First-principles data

formula & symmetry & system & theory & remark & result & observed \\
\hline
Co$_{4}$MoTi$_{3}$ & R$\bar{3}$m & - & BEEF-vdW & - & formation energy -0.24 eV/atom & - \\
Mn$_{2}$ScBa$_{3}$O$_{9}$ & P$\bar{3}$m1 & - & HSE06 hybrid DFT & not the ground state & largest on-site spin moment 2.872 μ_B & - \\
Cr5B3 & I4/mcm & - & MACE-MPA-0 (machine-learned potential) & - & cell volume per atom 9.2 A^3/atom & volume 9.18 Å³/atom (diffraction) \\
C6H12Se2 & P-1 & at 1 GPa & HSE06+D3 & - & calculated smallest direct gap 2.854 eV & - \\